Calculations on the (1 0 0) surface plane of orthorhombic BaSbO2Cl (Cmcm) (5.8 Å film) with hybrid DFT (HSE06) yield a computed smallest direct gap of 3.330 eV.

With HSE12, we obtain for marrite (AgPbAsS3) a computed smallest direct gap of 2.318 eV.

With hybrid DFT (HSE06), we obtain for the (11-20) surface plane of rhombohedral SnGe4Se4Te (R3m) (6.0 Å film) a computed smallest direct gap of 1.326 eV.

Calculations on the (0 1 0) surface plane of monoclinic niobium vanadium oxide NbVO5 (P2_1/m) (5.5 Å film) with hybrid DFT (HSE06) yield a computed smallest direct gap of 3.967 eV.

Calculations on the (1 0 0) surface plane of orthorhombic HgZn4S3Se2 (Imm2) (3.9 Å film) with DFT (r2SCAN) yield a computed smallest direct gap of 2.283 eV.

Calculations on the (0 1 0) surface plane of monoclinic In2Ga2P3As (Cm) (8.1 Å film) with hybrid DFT (HSE06) yield a computed smallest direct gap of 2.335 eV.

Calculations on the (0 0 1) surface plane of tetragonal Fr5HF4 (I4/m) (12.3 Å film) with hybrid DFT (HSE06) yield a computed smallest direct gap of 3.238 eV.

With DFT (PBEsol), we obtain for the (1 0 0) surface plane of triclinic lanthanum cobalt nitride LaCoN3 (P-1) (4.0 Å film) a computed smallest direct gap of 0.297 eV.

Calculations on the (100) surface of In2BPAs2 (Imm2) (7.6 Å film) with hybrid DFT (HSE06) yield a computed smallest direct gap of 0.790 eV.

Calculations on a (010) thin film of mercury gallium selenide HgGa2Se2 (about 9 Å thick ({11-20} on the underlying hexagonal axes), with S for the outermost Se) with sX-LDA yield a computed smallest direct gap of 1.084 eV.

With HSEsol, we obtain for the (001) surface of BaAs2P (C2/m) (13.5 Å film) a computed smallest direct gap of 1.006 eV.

With hybrid DFT (HSE06), we obtain for the (11-20) surface plane of rhombohedral Al5P2AsSb2 (R3m) (6.1 Å film) a computed smallest direct gap of 0.631 eV.

With hybrid DFT (HSE06), we obtain for the (0 1 0) surface plane of orthorhombic thallium indium iodide Tl4InI5 (Immm) (6.9 Å film) a computed smallest direct gap of 3.227 eV.

With hybrid DFT (HSE06), we obtain for the (11-20) surface plane of rhombohedral beryllium mercury zinc sulfide BeHgZn2S4 (R3m) (3.8 Å film) a computed smallest direct gap of 3.579 eV.

With HISS, we obtain for the (0 1 0) surface plane of orthorhombic Sc2S2Te (Immm) (5.1 Å film) a computed smallest direct gap of 3.182 eV.

With rev-vdW-DF2, we obtain for a sheet of Pb2ZnO2Cl2 (C2/m) (1 layer) a computed smallest direct gap of 3.352 eV.

Calculations on rhombohedral copper iridium sulfide CuIrS2 (R-3m) with rev-vdW-DF2 yield a computed smallest direct gap of 1.166 eV.

With HSEsol, we obtain for the (100) surface of Rb2MgCl2Br2 (I4/mmm) (10.0 Å film) a computed smallest direct gap of 5.100 eV.

Calculations on the (10-10) surface plane of trigonal Pb2Sn4S3Se3 (P-3m1) (10.8 Å film) with HSE12 yield a computed smallest direct gap of 0.886 eV.

With HISS, we obtain for the (0 1 0) surface plane of orthorhombic MgCd2SSe2 (Cmc2_1) (7.3 Å film) a computed smallest direct gap of 3.171 eV.

Experimentally, bulk SrCuSF (P4/nmm) has a band gap of 3.1 eV. Calculations on the (1 0 0) surface plane of tetragonal SrCuSF (P4/nmm) (13.6 Å film) with hybrid DFT (HSE06) yield a computed smallest direct gap of 2.661 eV.

With hybrid DFT (HSE06), we obtain for Al2WO6 (P-31m) a computed smallest direct gap of 4.316 eV.

With DFT (r2SCAN), we obtain for tetragonal barium selenide Ba2Se3 (I4_1md) a computed smallest direct gap of 1.031 eV.

With HSE12s, we obtain for the (110) surface of CaLaAgTe3 (P21/m) (7.7 Å film) a computed smallest direct gap of 1.651 eV.

With HSE12s, we obtain for a (110) thin film of titanium nickel germanide TiNiGe (about 8 Å thick (on the ordered crystal's own axes), with Si for the outermost Ge) a computed smallest direct gap of 0.467 eV.

With DFT (PBEsol), we obtain for the (0 1 0) surface plane of monoclinic AgInSTe (Cc) (13.0 Å film) a computed smallest direct gap of 0.922 eV.

Calculations on the (1 0 0) surface plane of tetragonal sodium silver indium telluride NaAgIn2Te4 (I-42m) (16.0 Å film) with HISS yield a computed smallest direct gap of 1.247 eV.

With SCAN+rVV10, we obtain for the (1 1 0) surface plane of orthorhombic Bi2SeO6 (Ccce) (8.0 Å film) a computed smallest direct gap of 2.997 eV.

Calculations on the (0 1 0) surface plane of orthorhombic CuGeNO (Pmc2_1) (6.7 Å film) with hybrid DFT (HSE06) yield a computed smallest direct gap of 2.664 eV.

With hybrid DFT (HSE06), we obtain for the (1 0 1) surface plane of tetragonal RaAgPoF (P4/nmm) (8.4 Å film) a computed smallest direct gap of 0.968 eV.

With HISS, we obtain for As2S2Se (P21/c) a computed smallest direct gap of 2.329 eV and a directionally averaged hole effective mass (harmonic mean) of 0.828 m_e.

With r2SCAN+D3(BJ), we obtain for tetragonal Ba2YO3F (P4/nmm) a computed smallest direct gap of 3.870 eV.